First-principles data

Within r2SCAN+rVV10 on rescaled r2SCAN geometries, trigonal ditungsten carbide (W₂C) (P-31m) is found to have a ΔEf of -0.01 eV atom⁻¹. Experiment gives W2C (P-3m1) a formation enthalpy of -26.4 kJ/mol (298 K).

Within r2SCAN+rVV10//rev-vdW-DF2, D023 hafnium trialuminide (I4/mmm) is found to have a ΔEf of -0.44 eV atom⁻¹. In experiments on it, the formation enthalpy is -148 kJ/mol (give or take 0.021, at 300 K, by direct drop calorimetry).

Within optB88-vdW//rev-vdW-DF2, tetragonal Hf₃Si₂ (P4/mbm) is found to have a ΔEf of -0.73 eV atom⁻¹.

hexagonal tantalum nitride (TaN) (P-6m2) was studied in PBEsol on rescaled r2SCAN geometries, where its ΔEf equals -1.33 eV atom⁻¹. Experiment gives TaN (hexagonal) a formation enthalpy of -251 kJ/mol (298 K).